Computed values

tetragonal trimolybdenum phosphide (Mo3P) (I-42m), -1.6% uniaxial strain parallel to [100]
functional: MACE-MPA-0 (machine-learned potential)
atomic volume: 14.2 A^3/atom
measured: unstrained Mo3P (I-42m): volume = 14.46 Å³/atom (173 K, diffraction)

orthorhombic Li4 P4 Si1 Sn1 (Amm2), under 3 GPa pressure
functional: DFT-PBE
density of electronic states g(E) within roughly 0.2 eV on either side of the Fermi level: 0.214 states/eV per atom

orthorhombic Si8 Ti3 V1 (Pmm2)
functional: PBE+SOC
calculated band gap: 0.00 eV

trigonal silver gallium oxide (AgGaO2) (P3m1)
functional: DFT (LDA)
crystallographic density Dx: 6.886 g/cm³
mean nearest-neighbour distance: 1.913 Å
lattice parameter a: 3.090 Å
c-axis length: 6.113 Å
Ag-site bond length averaged over the 4 nearest neighbours: 2.257 Å